compound	space group	functional	result
Sb₄Se₃S₃	Pmc2₁, No. 26	a fit to the RPA's screening (on r2SCAN's bands)	screening wave vector 1.21 Å⁻¹
V₄BaO₉	P2/c, No. 13	r2SCAN+U	bulk modulus 89 GPa
Al₃LaSrO₇	Cmm2, No. 35	r2SCAN+U, at the ground state's structure	estimated energy of the trivalent cerium 5d state below the bottom of the conduction band 0.44 eV
TlZnF3	P63/mmc	a hybrid's calculation of manganese's light (HSE06 ΔSCF on r2SCAN+U's structure, scaled to measurement)	Mn²⁺ photoluminescence (PL) energy 2.234 eV